Benchmark for Hg(CF3SO3)2·2H2O (P-1)

### Volume
| source | value | notes |
|---|---|---|
| r2SCAN+rVV10 | 11.7 Å³/atom | calculated |
| experiment | 13.02 Å³/atom | 295 K, diffraction |